Calculated properties

Formula & Space group & Functional & ΔH$_{f}$ [eV per atom] & observed \\
\hline
orthorhombic Tb$_{2}$Ba$_{3}$P$_{4}$S$_{16}$ & Pbcn & RPBE & -1.14 & - \\
hexagonal Ni$_{5}$Pr & P6/mmm & LAK & -0.15 & formation enthalpy = -161 kJ/mol (298 K, uses interpolated dissolution enthalpy for Pr, aluminium solution calorimetry) \\
orthorhombic RbC$_{8}$ & Fddd & vdW-DF2 & -0.03 & formation enthalpy = -47.8 kJ/mol \\
Cs2TeI6 & Fm-3m & rev-vdW-DF2 & -0.85 & - \\
Ni2In-type GaPtMn & - & AM05 & -0.42 & - \\
hexagonal Sn$_{3}$Hf$_{5}$ & P6$_{3}$/mcm & revPBE & -0.35 & - \\
orthorhombic IrS$_{2}$ & Pnma & revPBE+D3 & -0.50 & formation enthalpy = -138 kJ/mol, or -0.4768 eV/atom \\
orthorhombic PbFeO$_{4}$B & Pnma & r²SCAN+D4 & -1.95 & - \\
C54-TiSi$_{2}$ & - & vdW-DF2 & -0.15 & formation enthalpy = -170 kJ/mol (give or take 0.029, by high-temperature calorimetry) \\
bromellite (BeO) & - & DFT-PBE & -2.73 & formation enthalpy = -609.4 kJ/mol (298 K, Kubaschewski thermochemical tables) \\
thortveitite-type Mn2P2O7 & C2/m & DFT-PBE & -1.95 & - \\
cubic Gd$_{2}$O$_{3}$ & Ia$\bar{3}$ & vdW-DF3-opt2 & -3.68 & formation enthalpy = -1817 kJ/mol \\
Zn2PN3 & Cmc21 & r²SCAN+rVV10 & -0.60 & - \\
Na2O2 & P-62m & PET-MAD (a learned potential that was trained on r²SCAN), at its own relaxed structure and not DFT's & -1.21 & formation enthalpy = -504.6 kJ/mol (298 K) \\
CdI2-type GeI$_{2}$ & - & r²SCAN+rVV10 & -0.31 & formation enthalpy = -77.83 kJ/mol (powder, 298 K, solution calorimetry) \\
AlB2-type CrB$_{2}$ & - & MS2 & -0.32 & formation enthalpy = -125.5 kJ/mol (hexagonal, 298 K) \\